PdTeSe in #156 was studied in r2SCAN+rVV10, where its net spin moment equals 0.00 Bohr magnetons per atom.

CsRbSr2F6 in R32 was studied in DFT (r2SCAN), where its heat of formation equals -3.65 eV per atom.

SrTiSiO5 in #15 was studied in DFT (r2SCAN), where its net spin moment equals 0.00 Bohr magnetons per atom.

Within DFT (r2SCAN), MoMnP2 in #194 is found to have an elastic shear modulus of 113 GPa and an E of 270 GPa.

La2CrN4 in #11 was studied in r2SCAN+rVV10, where its heat of formation equals -1.35 eV per atom.

Within r2SCAN+U, with Eu²⁺ and U = 5 eV, EuClF in Pnma is found to have a r2SCAN+U energy of the lowest unoccupied 4f state of 13.2 eV and an uppermost filled 4f level position calculated with r2SCAN + Hubbard U of 2.6 eV.

Within HSE06+D3, As2Se2S in #4 is found to have a cell volume per atom of 25.8 A^3/atom.

AcPd2Al3 in Cmcm was studied in DFT (r2SCAN), where its heat of formation equals -0.81 eV per atom.

alpha-NiS in #194 was studied in r2SCAN+rVV10, where its net spin moment equals 0.00 Bohr magnetons per atom.

Within DFT (r2SCAN), Tl4WO5 in #79 is found to have a cell volume per atom of 18.2 A^3/atom.

Within rev-vdW-DF2, CsTlCl3 in Fm-3m is found to have a calculated minimum direct band gap of 1.35 eV.

LiNdS2 in #141 was studied in DFT (r2SCAN) (remark: 4f levels left out), where its calculated band-gap energy equals 2.32 eV.

Within DFT (r2SCAN), Na2Pd2In in C2/c (no spin) is found to have a cell volume per atom of 22.1 A^3/atom.

Within DFT (r2SCAN), Na2Zn6O7 in C2/m is found to have a ρ of 4.98 g/cm^3, an energy relative to competing phases of 50 meV per atom and a crystal binding energy relative to isolated atoms of 3.62 eV per atom.

CuAlGe2N4 in #7 was studied in DFT (r2SCAN), where its cell volume per atom equals 10.9 A^3/atom.

MnFeO3 in #87 was studied in DFT (r2SCAN), where its calculated band-gap energy equals 0.00 eV.

K2CuFeF6 in #225 was studied in DFT (r2SCAN), where its maximum local moment m_max equals 3.87 μB.

Within DFT (r2SCAN), CuSiAsSe in #31 is found to have a heat of formation of -0.25 eV per atom.

Within DFT (r2SCAN), La3Cr2N6 in #139 (no spin) is found to have a heat of formation of -1.16 eV per atom.

Within DFT (r2SCAN), Mg2Zr3 in #139 is found to have a heat of formation of -0.01 eV per atom.

KF3 in R-3m was studied in r2SCAN+rVV10, where its heat of formation equals -1.61 eV per atom.

Within DFT (r2SCAN), Fe4Co4Rh in P4/mbm is found to have a heat of formation of -0.18 eV per atom.

Within DFT (r2SCAN), Ag2BaHg2O4 in #125 is found to have a bulk modulus B0 of 58 GPa.

SrPd3P in #129 was studied in DFT (r2SCAN), where its net spin moment equals 0.00 Bohr magnetons per atom.

Ba2Rh3Pb in #194 was studied in DFT (r2SCAN), where its ρ equals 9.64 g/cm^3, its crystal binding energy relative to isolated atoms equals 4.10 eV per atom and its DOS at EF equals 0.75 per eV per atom.

Within DFT (r2SCAN), BaBe2P2 in #139 is found to have a net spin moment of 0.00 Bohr magnetons per atom.

Measurements on LiCoO2 (R-3m) find a volume of 8.04 Å³/atom (298 K, diffraction). Within hybrid DFT (HSE06), LT-LiCoO2 is found to have a cell volume per atom of 7.8 A^3/atom.

CsInCl3 in #225 was studied in HSE06, on r2SCAN+rVV10's cells, where its HSE06 bandgap pressure coefficient dE_g/dP equals -294.4 meV per GPa.

BaAgBr3 in #62 was studied in HSEsol, where its net spin moment equals 0.00 Bohr magnetons per atom.

Measurements on AlTaO4 (C2/m) find a volume of 11.73 Å³/atom (diffraction). Within DFT (PBE), AlTaO4 in #13 is found to have a cell volume per atom of 10.3 A^3/atom.

Within DFT (r2SCAN), Cs2RbBiF6 in Fm-3m is found to have a ρ of 4.74 g/cm^3, an energy relative to competing phases of 19 meV per atom and a crystal binding energy relative to isolated atoms of 3.79 eV per atom.

Within DFT (r2SCAN), SrCaIrH5 in P4/nmm is found to have a cell volume per atom of 12.8 A^3/atom.